Formula & Space group & System & Functional & Remark & Result & lab value \\
\hline
AlPdZrLi & No. 216 & Be dopant on a Li site (BeLi), sublattice concentration 1/8 & optB88-vdW & - & calculated ε(lowest unoccupied) − ε(highest occupied) 0.000 eV & - \\
Pt & I4/mmm & Be substituting for Pt, 1 in 36 & r2SCAN+SOC & doubtful: it includes the strain energy of another functional's geometry & ΔE_sub -1.09 eV & - \\
PtNi & No. 141 & (001) facet, film 3.8 angstroms in thickness & PBEsol & - & surface energy σ 2.39 J m⁻² & - \\
AuAgK₂S₂ & No. 12 & (010) facet, film 9.5 angstroms in thickness & HSE06 & - & CBM depth below vacuum 2.06 eV & - \\
SrTa2Nb2O6 & P4/mmm & neutral O vacancy (2-fold site), 33-atom cell & r2SCAN+rVV10 & - & density of states N(E) averaged over approximately E_F ± 0.4 eV 0.260 states/eV per atom & - \\
Pd₇ScGe₂ & - & (100) slab, ca. 8 Å thick, in the ordered crystal's own setting, outermost Pd sites occupied by Pt & PBEsol & - & density of states N(E) averaged over approximately E_F ± 0.2 eV 0.398 states/eV per atom & - \\
B₃AlNAs₃ & No. 38 & - & evGW0@r2SCAN & - & calculated bandgap 0.81 eV & - \\
Sn3PtSSe7 & P1 & Te substituting for Se (site 7 of 7), 1 in 14 & rev-vdW-DF2 & - & unit-cell parameter a 3.834 Å; lattice parameter b 6.637 Å; c lattice constant 12.33 Å; mean distance between the dopant and its 3 nearest neighbours 2.895 Å; volumetric strain based on volume per atom 1.720 % & - \\
Sn₃Ag₄Ba₂Ge & No. 115 & neutral Ge interstitial (Geᵢ), 30-atom host supercell, chemical potentials taken from the elemental phases & HSE06 & doubtful: it includes the strain energy of another functional's geometry & ΔE_f 1.70 eV & - \\
Ni₅Si₂ & No. 10 & - & optB86b-vdW & - & density of states N(E) averaged over approximately E_F ± 0.4 eV 0.597 states/eV per atom & - \\
Hf5CrN6 & P2/m & neutral N interstitial, 24-atom cell & PBEsol+DMFT & - & largest paramagnetic-state d-shell local moment at long times 1.635 Bohr magnetons; largest equal-time local magnetic moment of any d shell 2.317 Bohr magnetons & - \\
Ga₃In₅Te₈ & No. 139 & neutral Ga on the Te site (GaTe) (next to 1 Ga and 5 In), 32-atom supercell & LDA & - & density of states N(E) averaged over approximately E_F ± 0.4 eV 0.395 states/eV per atom & - \\
Zn₂MgO₃ & No. 38 & - & HSE06 & - & calculated widest DOS gap near the Fermi level E_F 2.930 eV; calculated ε(lowest unoccupied) − ε(highest occupied) 2.930 eV & Zn2MgO3 (alloy, P63mc): band gap 3.99 eV (film, optical transmission) \\
MgTa4Rh5 & P4/mmm & (110) surface, 8.2 Å film & HSE06 & - & density of states N(E) averaged over approximately E_F ± 0.2 eV 0.708 states/eV per atom & - \\
PbC2N2S2 & C2/c & neutral N-on-S antisite, 28-atom cell, from the pure elements & HSE06 & - & ΔE_f 2.04 eV & - \\
CrV₆Ge & No. 200 & neutral Cr vacancy (Vac(Cr)), 32-atom host supercell, chemical potentials taken from the elemental phases & PBEsol & - & ΔE_f 2.89 eV & - \\
Ru₃Ba₄O₁₀ & No. 64 & - & r2SCAN+D3(BJ) & - & density of states N(E) averaged over approximately E_F ± 0.4 eV 0.325 states/eV per atom; spin polarisation of the electronic states near the Fermi level -54.37 %; largest on-site spin moment 1.071 Bohr magnetons & ordered moment 1 μB (for Ru, neutron powder diffraction) \\
Ni₄PdTi & No. 216 & - & TM & - & density of states N(E) averaged over approximately E_F ± 0.4 eV 1.082 states/eV per atom & - \\
In₃Bi₂SbTe₉ & - & neutral Bi vacancy (VBi) in a sheet, 30-atom supercell & r2SCAN & - & thickness between the outermost atoms 7.419 Å; average outward relaxation of the first-neighbor shell around the defect -0.491 Å; maximum atomic displacement in the host lattice 2.710 Å & - \\
Cu₂AgPt & No. 139 & (100) facet, film 4.0 angstroms in thickness & PBEsol & - & surface energy σ 1.58 J m⁻² & - \\
VS₂N₃Cl₂ & No. 2 & P dopant on a N site (P(N)) (next to 1 S and 1 V), 16.7% P doping & DD-r2SCANH & - & calculated widest DOS gap near the Fermi level E_F 1.923 eV; calculated ε(lowest unoccupied) − ε(highest occupied) 1.923 eV; total spin moment m_s of the cell 2 Bohr magnetons & - \\
Cr₂NbSe₆ & No. 12 & neutral Cr vacancy (VCr), 27-atom supercell & rVV10 & - & density of states N(E) averaged over approximately E_F ± 0.4 eV 0.456 states/eV per atom; spin polarisation of the electronic states near the Fermi level 45.42 %; total spin moment m_s of the cell 12.56 Bohr magnetons; largest on-site spin moment 2.653 Bohr magnetons & - \\
In2Ga3AlSb6 & Pm & neutral Al-on-Ga antisite (site 3 of 3), 24-atom cell & r2SCAN & - & average outward relaxation of the first-neighbor shell around the defect 0.007 Å; maximum atomic displacement in the host lattice 0.011 Å & - \\
Pt₃V & No. 194 & (0001) facet, film 6.7 angstroms in thickness & r2SCAN & - & WF 5.37 eV & - \\
Ge₂Sb₄SeTe₇ & No. 6 & Pb dopant on a Sb site (PbSb) (site 3 of 4), sublattice concentration 1/8 & r2SCAN+rVV10 & - & unit-cell parameter a 7.288 Å; lattice parameter b 4.200 Å; c lattice constant 14.13 Å; mean distance between the dopant and its 6 nearest neighbours 3.139 Å; volumetric strain based on volume per atom -0.366 % & - \\
BrI & No. 63 & - & r2SCAN+D3(BJ) & - & B_0 10 GPa & - \\
Au & Fm-3m & Li substituting for Au, 1 in 27 & HSE06 & doubtful & density of states N(E) averaged over approximately E_F ± 0.4 eV 0.246 states/eV per atom & - \\
GaScO₃ & No. 15 & (001) facet, film 7.9 angstroms in thickness & r2SCAN & - & IP 6.52 eV & - \\
Cr₂Ti & No. 227 & Sb dopant on a Cr site (SbCr), sublattice concentration 1/16 & PET-OMat-S (machine-learned potential) & - & ΔE_sub 0.30 eV & - \\
Pt3In8Ga & Pm-3m & neutral Pt vacancy, 24-atom cell, from the pure elements & PET-MAD-S 1.6 (machine-learned potential) & - & ΔE_f 2.08 eV & - \\
Na₃Sr₂CaSb₂Bi & No. 38 & (010) facet, film 13.9 angstroms in thickness & PBEsol & - & surface energy σ 0.64 J m⁻² & - \\
Hf6PtSe2 & P-62m & (10-10) surface, 12.8 Å film & PBEsol & - & density of states N(E) averaged over approximately E_F ± 0.2 eV 0.803 states/eV per atom & - \\